Compound & Symmetry & Functional & Largest driving force to decompose in water at pH 2 from 0.9 to 1.5 V [eV per atom] \\
\hline
BiO2 & P42/mnm, no. 136 & a Pourbaix diagram (r2SCAN, with tabulated energies of ions and oxides) & 0.26 \\